Computed values

Compound; Symmetry; Case; Method; Remark; Result; observed
Hf3TiSSe7; -; isolated sheet, in-plane strain: +2%, biaxial; LAK; -; CBM depth below vacuum 5.3 eV; -
trigonal ordered In0.5Al0.5N; P3m1, #156; 20 GPa; PBE+D3(BJ); -; theoretical band gap 1.2 eV; In0.5Al0.5N (alloy, wurtzite, P63mc): optical gap = 2.56 eV (film, sputtered on sapphire, degenerate n-type 10^20-10^21 cm-3, Burstein-Moss shifted)
Ga2AlNAs2; Imm2; -; DFT (PBEsol); without LO-TO splitting; maximum zone-center phonon frequency (no LO-TO splitting) 485 1/cm; -
trigonal Hf2V; P-3m1, #164; under biaxial strain of -2% in the (0001) plane; SevenNet-0 (machine-learned potential); doubtful: it relaxed to a cell whose proportions differ from the given one's by over 8%; volume 19 Å³/atom; -
tetragonal Ba3ZnP2S; P4/mmm, #123; 1 GPa; PET-MAD-S 1.6 (machine-learned potential); without LO-TO splitting; maximum zone-center phonon frequency (no LO-TO splitting) 419 1/cm; -
K2NiAs2; Cmcm; +2.4% biaxial strain in the (100) plane; PET-OMat-S+D3(BJ) (machine-learned potential); -; "E_strain 6.238 meV per atom; direction-averaged in-plane stress σip (positive for tension) 1.093 GPa"; -
orthorhombic ordered PbS0.25Se0.75; Pmm2, #25; -; rev-vdW-DF2; -; "ρ 7.947 g/cm3; mean distance to the closest neighbouring atom 3.015 Å; unit cell dimension a 4.320 Å; b-axis lattice constant 12.27 Å; cell parameter along the c axis 4.326 Å; average of the 3 shortest interatomic distances from the Pb site 3.028 Å"; -
rhombohedral Mn2ZrTiO6; R3, #146; under biaxial strain of +0.75% in the (0001) plane; DFT (PBE); -; net magnetization 0.0 μB per atom; -
rhombohedral BaMgSe2; R-3m, #166; 4 GPa; DFT (PBE); -; volume 26 Å³/atom; -
cubic praseodymium hexaboride; Pm-3m, #221; -; DFT (PBEsol); -; "DOS within ~0.2 eV of EF 1.311 states/eV per atom; spin polarization near the Fermi level 90.82 %; largest local magnetic moment (spin contribution) 2.019 μ_B"; ordered moment = 1.77 μB (for Pr, 1.74 K, neutron diffraction)
Li2TaNbO6; Pmm2; -; DFT (PBE); doubtful; electron effective mass m* 0.51 mₑ; -
trigonal MgHgZn6S8; P3m1, #156; -; PET-MAD-S 1.6 (machine-learned potential); -; frequency of the lowest Γ-point optical mode (negative values denote imaginary frequencies) 19.15 1/cm; -
CdI2-type anhydrous magnesium chloride; -; -; PBE+D4; -; theoretical minimum direct band gap 5.571 eV; MgCl2 (R-3m): band gap = 9.2 eV
cubic manganese gallium nitride; Pm-3m, #221; [110], [001] shear strain component = +1.8%; DFT-LDA; -; net magnetization 0.6 μB per atom; -
chromic bromide; -; isolated sheet; HSE06 hybrid DFT; -; theoretical band gap 3.0 eV; -
hexagonal boron nitride; P-6m2, #187; -; GW (G₀W₀@PBE); -; theoretical band gap 6.0 eV; optical gap = 6.04 eV (deep-UV cryogenic micro-photoluminescence of the exciton)
monoclinic Hf2SnPtS8; P2/m, #10; -; r2SCAN+rVV10; -; theoretical band gap 1.0 eV; -
monoclinic Ge3Si3C; Cm, #8; -; DFT-LDA; -; DOS within ~0.4 eV of EF 0.069 states/eV per atom; -
trigonal K2PdC2; P-3m1, #164; under uniaxial strain of -1.2% in the [0001] direction; vdW-DF-cx; -; "E_strain 2.952 meV per atom; longitudinal stress in uniaxial tension (+) or compression (−) -3.377 GPa"; -
cubic cadmium monoxide; F-43m, #216; -; DFT (PBEsol); -; "ρ 6.555 g/cm3; mean distance to the closest neighbouring atom 2.194 Å; unit cell dimension a 5.067 Å; average of the 4 shortest interatomic distances from the Cd site 2.194 Å"; CdO (rock-salt, Fm-3m): density = 8.2 g/cm³
hexagonal ZrRh3B2; P6/mmm, #191; -; SevenNet-l3i5 (machine-learned potential); -; volume 13 Å³/atom; -
Sn2Ge5C; R3m; -; PET-OMat-S (machine-learned potential); -; frequency of the lowest Γ-point optical mode (negative values denote imaginary frequencies) 40.75 1/cm; -
orthorhombic CrFeNi2; Pmmm, #47; -; AM05; -; "DOS within ~0.4 eV of EF 1.128 states/eV per atom; largest local magnetic moment (spin contribution) 2.448 μ_B"; -
rhombohedral lithium metaarsenite; R-3m, #166; -; DFT (PBE); -; "hole eff. mass (directional harmonic avg.) 1.017 mₑ; Hill-averaged shear modulus GH 45.12 GPa; Hill Young's modulus EH 117.1 GPa; elastic stiffness coefficient c11 206.2 GPa; elastic stiffness coefficient c12 75.18 GPa"; -